Calculated properties

## Ni6InPdSn3Sb (Pmm2)
PET-OMat-S (machine-learned potential) results
V/N: 17.0 Å3/atom

## LaLuRh5B4 (Fmm2)
r2SCAN results
V/N: 13.8 Å3/atom

## NbCo3 (R-3m)
r2SCAN results
V/N: 11.7 Å3/atom

## Hf4FeNiAs2 (Pm)
PET-OMat-S (machine-learned potential) results
V/N: 17.3 Å3/atom

## SrAuGa2Sn (Imm2)
PBEsol results
V/N: 22.8 Å3/atom

## Na2CdSnS4 (I-4)
r2SCAN results
V/N: 26.7 Å3/atom

## Na2AgAuPb2Se4 (P-1)
HSE06 results
V/N: 28.0 Å3/atom

## Be2Zr (Cmmm)
r2SCAN results
V/N: 13.7 Å3/atom

## Cs2HfBr4ClI (I4mm)
HSE06 results
V/N: 39.5 Å3/atom

## LaRhGa (P4/nmm)
PET-MAD-S 1.6 (machine-learned potential) results
V/N: 22.8 Å3/atom

## ZrAuZn2 (Cmcm)
HSE06 results
V/N: 17.2 Å3/atom

## beryllium hydride (BeH2) (I-42d)
r²SCAN+rVV10 results
V/N: 7.9 Å3/atom
measured: BeH2 (Ibam): volume = 8.09 Å³/atom (diffraction)

## YTiCu3Pd3 (Pm)
r2SCAN results
V/N: 15.3 Å3/atom

## B2CS (I-42d)
PBEsol+D3(BJ) results
V/N: 8.6 Å3/atom

## Ba3Al2Ge2 (Immm)
r2SCAN results
V/N: 32.0 Å3/atom

## Rb2PdH2 (I4/mmm)
r2SCAN results
V/N: 23.7 Å3/atom

## Mn4Ir2Co4NiPdGa4 (I-42m)
MACE-MPA-0 (machine-learned potential) results
V/N: 13.0 Å3/atom

## ScIn2N3 (Immm)
PBEsol results
V/N: 12.1 Å3/atom

## RuRhPt2Co2Al6 (I4mm)
SevenNet-0 (machine-learned potential) results
V/N: 13.3 Å3/atom

## TaRuO4 (I4_1md)
r2SCAN results
V/N: 11.2 Å3/atom

## WCo5 (Pm)
SevenNet-0 (machine-learned potential) results
V/N: 11.6 Å3/atom

## VMo3 (Fm-3m)
r²SCAN+SOC results
V/N: 15.0 Å3/atom

## Ir3Co2 (R-3m)
PBEsol results
V/N: 12.8 Å3/atom

## CrRh5 (Amm2)
r²SCAN+rVV10 results
V/N: 13.2 Å3/atom